We ran GGA-PBE on CoLuGe3 (Cmmm, #65) and found that its cell volume per atom is 18 Å³/atom.
We ran MACE-MPA-0 (machine-learned potential) on Mn2ZnSe4 (Fd-3m, #227) (+1.2% biaxial strain in the (001) plane) and found that its cell volume per atom is 22 Å³/atom.
Experiment gives Ga3Ni5 (Cmmm) a volume of 11.92 Å³/atom (diffraction). When delta-Ga3Ni5 is calculated with GGA-PBE, the cell volume per atom is 12 Å³/atom.
We ran DFT-LDA on D022 titanium trialuminide (at 1.5 GPa) and found that its cell volume per atom is 15 Å³/atom.
When ordered W0.75Mo0.25Se1.5Te0.5 (Pmm2, #25) is calculated with PET-OMat-S+D3(BJ) (machine-learned potential), the cell volume per atom is 21 Å³/atom.
When ZnNiLa2S6 (R-3, #148) (at 4 GPa) is calculated with BLYP, the cell volume per atom is 21 Å³/atom.
In the lab, TaO2 (I41/a) shows a volume of 11.31 Å³/atom (diffraction). We ran r²SCAN+rVV10 on tantalum dioxide (R-3m, #166) and found that its cell volume per atom is 12 Å³/atom.
When Ta2O5 (Pmmm) is measured, the volume is 12.73 Å³/atom (diffraction). When Ta2O5 (C2/m) is calculated with GGA-PBEsol, the cell volume per atom is 14 Å³/atom.
As measured, NbN (Fm-3m) at ambient pressure has a volume of 10.52 Å³/atom (diffraction). When rock-salt niobium nitride (at 10 GPa) is calculated with revPBE, the cell volume per atom is 11 Å³/atom.
When InN (P63mc) is measured, the volume is 15.39 Å³/atom (diffraction). When hexagonal indium nitride is calculated with RPBE, the cell volume per atom is 16 Å³/atom.
In experiments on InSb (F-43m), the volume is 33.85 Å³/atom (diffraction). We ran MACE-MPA-0 (machine-learned potential) on indium antimonide-I and found that its cell volume per atom is 36 Å³/atom.
We ran MACE-MPA-0 (machine-learned potential) on Ti2ZrBa3O9 (P4mm, #99) (at 5 GPa) and found that its cell volume per atom is 14 Å³/atom.
When NiCuAl6 (P-6m2) (at 6 GPa) is calculated with EAM (force field), the cell volume per atom is 15 Å³/atom.
We ran GGA-PBEsol on ordered LiTa0.5Nb0.5O3 (Amm2, #38) and found that its cell volume per atom is 14 Å³/atom.
We ran PET-OMat-S (machine-learned potential) on Mn2SrAs2 (P-3m1, #164) (remark: not the ground state) and found that its cell volume per atom is 21 Å³/atom.
When Ni8CoRu3 (Pmmm, #47) is calculated with GGA-PBEsol, the cell volume per atom is 11 Å³/atom.
When Ti2CaSr2O7 (I4mm, #107) (+2.25% biaxial strain in the (100) plane) is calculated with GGA-PBE, the cell volume per atom is 13 Å³/atom.
When In6As5N (P31m, #157) is calculated with GFN1-xTB (tight binding), the cell volume per atom is 26 Å³/atom.
In experiments on MgAg (Pm-3m), the volume is 18.00 Å³/atom (diffraction). We ran SevenNet-l3i5 (machine-learned potential) on MgAg (R-3m) and found that its cell volume per atom is 19 Å³/atom.
Experiment gives PtSe2 (P-3m1) a volume of 20.18 Å³/atom (diffraction). We ran rev-vdW-DF2 on 1T-platinum diselenide and found that its cell volume per atom is 21 Å³/atom.
When ordered GeS0.25Se0.75 (Pm, #6) (-3% biaxial strain in the (001) plane) is calculated with rev-vdW-DF2, the cell volume per atom is 22 Å³/atom.
Experimentally, unstrained Bi2Mg2Ba (P-3m1) has a volume of 33.63 Å³/atom (diffraction). When Bi2Mg2Ba (P-3m1, #164) (-3% biaxial strain in the (0001) plane) is calculated with GGA-PBE, the cell volume per atom is 33 Å³/atom.
We ran GGA-PBEsol on MgZnO2 (Pmm2) and found that its cell volume per atom is 10 Å³/atom.
We ran PBE+D3(BJ) on Bi3SbS3Te3 (R3m, #160) (-1% uniaxial strain along [1-100]) and found that its cell volume per atom is 29 Å³/atom.